First-principles data

Q: What does r2SCAN+D3(BJ) give for Hf$_{3}$S$_{2}$SeTe$_{3}$ [R3, no. 146] ((0001) biaxial strain, ε = -3%)?
A: The mean atomic volume is 25.9 A^3/atom.

Task: estimate the PBEsol result for δ1-MoN.
Answer: single-crystal elastic constant C13 240.8 GPa, single-crystal elastic constant C33 782.2 GPa, single-crystal elastic constant C44 133.6 GPa, Hill-averaged Poisson ratio 0.289, longitudinal wave speed c$_{L}$ in a polycrystal 8.253 km/s and transverse wave speed c$_{T}$ in a polycrystalline solid 4.498 km/s

Q: What does r2SCAN give for Ga$_{2}$B$_{2}$P$_{3}$Sb [R3m, no. 160]?
A: The effective mass of electrons is 0.22 mₑ.

Q: What does PBEsol give for Co$_{2}$NiGe$_{3}$ [C2/m, no. 12]?
A: The theoretical density is 8.760 g/cm3, the avg. NN distance r$_{NN}$ is 2.381 Å, the cell length a is 8.151 Å, the lattice constant b is 3.754 Å, the c is 5.107 Å and the β (conventional cell) is 106.9 °.

Task: estimate the r2SCAN+SOC result for Pd$_{4}$AuSn [C2/m, no. 12] (+0.75% [001] uniaxial strain).
Answer: density of states within about 0.2 eV of the Fermi energy 0.384 states/eV per atom, energy relative to the unstrained structure 0.269 meV per atom and stress along the uniaxial loading direction (positive for tension) 0.687 GPa

Task: estimate the PET-OMAD-S (machine-learned potential) result for CaZnSi2 [R-3m] (remark: without LO-TO splitting).
Answer: highest-frequency Γ mode without LO–TO splitting 275 1/cm

Q: What does r2SCAN+rVV10 give for tetragonal copper nitroprusside (FeCuC$_{5}$N$_{6}$O) ((001) biaxial strain, ε = -1.2%)?
A: The net magnetization is 0.07 μB/atom.

Q: What does PBEsol give for Y₂LuAlS₆ [No. 146] (in the Y₂ScAlS₆ lattice)?
A: The lowest zone-center optical phonon frequency (negative if imaginary) is 81.70 1/cm, the orientationally averaged electronic relative permittivity ε$_{r}$,∞ is 7.107, the directionally averaged long-wavelength refractive index is 2.666 and the Δn (n$_{e}$ − n$_{o}$) is -0.018.

Q: What does rev-vdW-DF2 give for MoTa2W3 [P-3m1] (remark: doubtful: it includes the strain energy of another functional's geometry)?
A: The formation enthalpy is -0.12 eV per atom.

Task: estimate the PBEsol result for KRbCu$_{2}$ZrTe$_{4}$ [P2, no. 3].
Answer: mean atomic volume 30.0 A^3/atom

Task: estimate the r2SCAN result for CaOBr [C2/m, no. 12] (remark: doubtful: two programs disagree under PBEsol).
Answer: theoretical density 3.358 g/cm3, c 9.802 Å and β (conventional cell) 95.37 °

Q: What does r2SCAN+D3(BJ) give for Li$_{2}$CaMgBr$_{4}$Cl$_{2}$ [P1, no. 1] (remark: doubtful: it includes the strain energy of another functional's geometry)?
A: The formation energy referenced to the R3 phases of Li$_{2}$CaMgCl$_{6}$ and Li$_{2}$CaMgBr$_{6}$ is 4.929 meV per atom.

Task: estimate the PBEsol+D3(BJ) result for Ca4TeSBr2 [P2/m].
Answer: density of states within about 0.4 eV of the Fermi energy 0.497 states/eV per atom

Task: estimate the r2SCAN result for AlBAs2 [R3m] (-2% uniaxial strain along [1-100]).
Answer: average lateral strain 0.375 %

Task: estimate the AM05 result for Fe$_{2}$RuGa$_{3}$ [P4/mmm, no. 123].
Answer: net magnetization 0.29 μB/atom

Q: What does RS-DDH give for Be3N2 [P63/mmc] (+2.4% biaxial strain in the (0001) plane, other dimensions held)?
A: The calculated smallest valence-to-conduction band gap at the same k-point is 6.512 eV.
As measured, Be3N2 (Ia-3) has a band gap of 3.8 eV (film, ellipsometry).